NaScNCl (space group R3m, No. 160) by PBEsol => lattice constant a 3.378 Å, lattice constant c 19.12 Å, density 3.095 g/cm³, mean distance to the nearest neighbour 2.375 Å, mean distance from Na to its 6 nearest neighbours 2.680 Å
SnGeSSe₃ (space group Pm, No. 6), neutral vacancy on the Se sublattice (V_Se) (site 2 of 6), 24-atom cell by PBE+D3(BJ) => computed gap between filled and empty levels 0.000 eV
ZnTiSb₂ (zinc titanium antimonide) (space group R3m, No. 160), two-dimensional structure, 2 layers by PBE+D3(BJ) => cleavage energy 0.58 J/m²
WC-type MoP(112̄0) slab, 8.0 Å film by PBEsol => work function 4.61 eV
B2 AlRu(1 1 0) slab (space group Pm3̄m, No. 221), 6.4 Å film by r2SCAN (remark: doubtful: it includes the strain energy of another functional's geometry) => surface energy 2.42 J/m²
HfPt3S3Se5 (space group Pm) by LDA (remark: doubtful: the gap is so narrow that the bands may be inverted) => electron effective mass 0.42 electron masses
SiGe (space group Imm2), (100) surface, 5.9 Å film, hydrogen-capped by HSE06@PBE => electron affinity 2.92 eV
WZ InP(112̄0) slab, 4.2 Å film by HSE06@PBE => computed band gap 2.69 eV; vs measured: InP (P63mc): band gap = 1.42 eV (nanostructure, 300 K, photoluminescence)
Bi₂Sb₂Se₃Te₃(0 1 0) slab (space group Cm, No. 8), 4.2 Å film by HSE06@PBE => computed smallest direct gap 2.374 eV
periclase (MgO), (1 1 0) face, 4.5 Å film by PBEsol => surface energy 2.48 J/m²; vs measured: MgO (Fm-3m): mean surface energy = 1 J/m² (298 K, in vacuum or inert gas)
LaYTa₂O₈ (lanthanum yttrium tantalum oxide) (space group P2, No. 3) by HSE06@PBE => computed band gap 5.86 eV
La2HfTiO7 (space group Imma) by MACE-MPA-0 (machine-learned potential) => transverse speed of sound in a polycrystal 3.547 km/s, elastic Debye temperature 492.5 K
eta-AuSn4 (space group Ccce) by PBEsol => density of states within about 0.2 eV of the Fermi level 0.442 states/eV per atom
Hf3N4 (space group I-43d), neutral Hf vacancy, 28-atom cell, N-rich by LDA (remark: doubtful: it includes the strain energy of another functional's geometry) => formation energy 7.92 eV
InGa3P3As (space group Amm2) by GFN1-xTB (tight binding) => energy of mixing from In4P3As and Ga4P3As in the Amm2 structure -97.19 meV/atom
Pb₂SSe (space group R3̄m, No. 166), neutral Se-on-S antisite (Se_S), 28-atom cell by HSE06 => computed widest gap near the Fermi level 1.043 eV, computed gap between filled and empty levels 1.043 eV; vs measured: undoped PbS0.5Se0.5 (alloy, Fm-3m): band gap = 0.33 eV (300 K)